Calculated properties

vdW-DF2 predicts that GaV4S8 [F-43m] has a B0 of 64 GPa. In experiments on GaV4S8 (F-43m), the bulk modulus is 116.3 GPa (single crystal, 295 K, single-crystal synchrotron X-ray diffraction in a diamond anvil cell).

rev-vdW-DF2 gives B1 barium monosulfide a B0 of 45 GPa. In the lab, it shows a bulk modulus of 55.1 GPa (powder, isothermal, pressure derivative assumed 5.5, static compression).

HSEsol gives VNaSi2O6 pyroxene a B0 of 129 GPa. Experiment gives VNaSi2O6 (C2/c) a bulk modulus of 114.7 GPa (single crystal, single-crystal XRD in diamond-anvil cell to 11 GPa).

revPBE+D3 predicts that perovskite europium(II) titanate [No. 221] has a B0 of 181 GPa. In experiments on it, the bulk modulus is 180.9 GPa (cubic perovskite, powder, 300 K, high-pressure x-ray diffraction).

B3LYP gives hexagonal pentatitanium trisilicide a B0 of 143 GPa. In the lab, Ti5Si3 (P63/mcm) shows a bulk modulus of 140 GPa (single crystal, Hill average of elastic constants measured by resonance).

HSEsol predicts that rock salt rubidium bromide [No. 225] has a B0 of 14 GPa. Experiment gives it a bulk modulus of 13.2 GPa (ultrasonic).

HSEsol gives europous fluoride [No. 225] a B0 of 78 GPa. In experiments on it, the bulk modulus is 64.4 GPa (fluorite, single crystal, 300 K, adiabatic, from single-crystal constants, ultrasonic pulse).

r2SCAN+rVV10 predicts that Co2Sr2O5 [No. 46] has a B0 of 114 GPa.

vdW-DF2 gives CsCl-type nickel monoaluminide a B0 of 142 GPa. In experiments on it, the bulk modulus is 166 GPa.

HSEsol gives calcium tantalum gallium silicate [No. 150] a B0 of 115 GPa.

r2SCAN meta-GGA predicts that chalcopyrite copper aluminium disulphide [No. 122] has a B0 of 88 GPa. Experimentally, CuAlS2 (I-42d) has a bulk modulus of 94 GPa (chalcopyrite).

SCAN predicts that cubic Y2O3 [Ia-3] has a B0 of 150 GPa. As measured, it has a bulk modulus of 146 GPa (powder, equation of state).